DFT-PBEsol predicts that cubic titanium (Pm-3n, No. 223) has a total magnetic moment per atom of 0.4 μB/atom.
DFT (LDA) predicts that rhombohedral AlF6Ni (R-3, No. 148) (on the lattice of CrNiF6) has a total magnetic moment per atom of 0.1 μB/atom.
DFT-PBEsol predicts that cubic perovskite BaFeO3 (at 1.5 GPa) has a total magnetic moment per atom of 0.7 μB/atom. Experimentally, BaFeO3 (cubic perovskite, Pm-3m) at ambient pressure has a saturation moment per atom of 0.7 μB (powder, in a saturating field, magnetisation).
DFT-PBEsol predicts that MgMnAl (Pmmm) has a total magnetic moment per atom of 0.8 μB/atom.